CdZn₃Ge₄N₈ (No. 1) was studied in r²SCAN+rVV10, where its volume equals 11.7 Å³ per atom.
Within DFT (r2SCAN), a (201) slab of Mn₃B₂ (No. 127) is found to have an energy of hydrogen adsorption with the regularized-restored SCAN (r²SCAN) functional of -0.69 eV, an energy of nitrogen adsorption with the regularized-restored SCAN (r²SCAN) functional of -1.21 eV and a r2SCAN adsorption energy of H relative to that of N of 0.513 eV.
Within BEEF-vdW, Ba₆MgHf(BO₃)₆ (No. 148) is found to have a density ρ of 5.02 g/cm³.
Y₃₁RuAg₃₂ (No. 229) was studied in DFT (r2SCAN), where its computed energy band gap equals 0.00 eV.
KTc₃As₂ (No. 12) was studied in DFT (r2SCAN), where its surface energy of the most stable facet and termination equals 0.28 J m⁻² and its work function ϕ of the energetically favoured termination of the easiest-to-form crystal face equals 1.61 eV.
HfZr₂Mn₈Al (No. 8) was studied in DFT (r2SCAN), where its volume equals 16.0 Å³ per atom.
Within r²SCAN, without spin-orbit coupling, over all directions, MgZn4O5 (P3m1) is found to have a CBM effective mass of 0.29 m₀.
Within DFT (r2SCAN), high-pressure orthorhombic FeP₄ is found to have a volume of 14.1 Å³ per atom. Experimentally, FeP4 (C2221) has a volume of 14.13 Å³/atom (diffraction).